First-principles data

1. ordered Sn0.5Ge0.5Se2 (P-3m1, no. 164): r2SCAN calculated band gap 0.27 eV
2. body-centered cubic ruthenium metal: revPBE electronic density of states near the Fermi level (within about 0.2 eV) 2.047 states/eV per atom
3. ordered Hg0.2Zn0.8S (I-4m2, no. 119): MACE-MPA-0 (machine-learned potential) (remark: without LO-TO splitting) highest optical phonon frequency at Γ 300 cm⁻¹
4. tungsten carbide (R3m, no. 160), -2.4% biaxial strain in the (0001) plane: rev-vdW-DF2 cell length a 2.882 Å, c 16.91 Å, density 16.04 g/cm^3, nearest-neighbor distance averaged over all atoms 2.172 Å, shortest C nearest-neighbour distance 2.158 Å, distance from C to its farthest first-shell neighbor 2.195 Å [experiment: unstrained WC (hexagonal, P-6m2): density = 15.8 g/cm³ (X-ray density)]
5. KAl2TaO6 (P4mm): MACE-MPA-0 (machine-learned potential) atomic volume 11.9 Å^3/atom
6. WMoSSe3 (P3m1, no. 156), +1% biaxial strain in the (0001) plane: PBE+D3(BJ) E(ε) − E(0) 2.714 meV/atom, average in-plane stress (tensile positive) 2.340 GPa
7. γ-nickel: PBE electronic density of states near the Fermi level (within about 0.2 eV) 1.587 states/eV per atom, mean Fermi speed 2.936 10⁵ m/s, electron spin polarization in an energy window around EF -78.53 %, largest on-site spin moment 0.653 Bohr magnetons [experiment: ordered moment = 0.62 μB (for Ni, neutron scattering)]
8. Zn2Cr2SiO7 (P-421m): PBE+U total magnetic moment per atom 0.00 μ_B/atom
9. YScInN3 (I4mm, no. 107), +4.5% biaxial strain in the (110) plane: PBE conduction-band effective mass 0.14 m0
10. Ti2AlO4 (Fd-3m), at 6 GPa: PBEsol electronic density of states near the Fermi level (within about 0.4 eV) 0.470 states/eV per atom
11. Tl2SiBrI5 (I4mm, no. 107): PBE ΔHf -0.70 eV/atom
12. HfNbSeSTe2, ultrathin sheet, +4.8% uniaxial strain in its plane, at right angles to a shortest lattice vector: PBEsol cell length a 7.089 Å, b lattice parameter 13.07 Å, nearest-neighbor distance averaged over all atoms 2.638 Å, distance between the outermost atomic planes 3.801 Å, shortest Hf nearest-neighbour distance 2.549 Å, distance from Hf to its farthest first-shell neighbor 2.848 Å
13. HfZrCN (P3m1, no. 156): PW91 electronic density of states near the Fermi level (within about 0.2 eV) 0.320 states/eV per atom, mean Fermi speed 5.061 10⁵ m/s
14. Hf3VO8 (C2/m, no. 12), +2% uniaxial strain along [010]: PBEsol cell length a 9.390 Å, b lattice parameter 6.402 Å, c 4.726 Å, density 8.351 g/cm^3, nearest-neighbor distance averaged over all atoms 1.994 Å, shortest Hf nearest-neighbour distance 2.042 Å
15. PbCdS2 (P3m1, no. 156): PET-OMAD-S (machine-learned potential) atomic volume 29.2 Å^3/atom
16. Y3GaN4 (Cmmm), on the lattice of Y3InN4: HSE06@PBE calculated minimum direct band gap 1.771 eV
17. LaRhGe3 (I4mm), on the lattice of LaRhSi3: r2SCAN electronic density of states near the Fermi level (within about 0.2 eV) 0.291 states/eV per atom
18. YSc2GaN4 (I4/mmm, no. 139): PBEsol (remark: without LO-TO splitting) highest optical phonon frequency at Γ 520 cm⁻¹
19. WMoS2Te2, sheet: PBEsol (remark: doubtful) electron affinity χ 4.88 eV
20. BST50 (Amm2, no. 38), +1% uniaxial strain along [100], other dimensions held: PBEsol nearest-neighbor distance averaged over all atoms 2.066 Å, shortest Ba nearest-neighbour distance 2.748 Å, distance from Ba to its farthest first-shell neighbor 2.881 Å
21. AuFeP (P-62m, no. 189): PBE electronic density of states near the Fermi level (within about 0.2 eV) 0.830 states/eV per atom, electron spin polarization in an energy window around EF -34.44 %, largest on-site spin moment 2.608 Bohr magnetons
22. Co2CrFe3O8 (R-3m, no. 166), -1.5% biaxial strain in the (0001) plane: PBE total magnetic moment per atom 0.61 μ_B/atom [experiment: unstrained CoFe1.5Cr0.5O4 (alloy, Fd-3m): saturation moment per atom = 0.416 μB (5 K, SQUID hysteresis loop to 5 T)]
23. HfSn3O6 (P4/mmm, no. 123): PBE calculated minimum direct band gap 1.832 eV
24. TiSnSe4 (P3m1, no. 156), +2.25% uniaxial strain along [0001], other dimensions held: PET-MAD-S 1.6+D3(BJ) (machine-learned potential) lowest ω_opt(Γ) (< 0 if imaginary) 20.15 cm⁻¹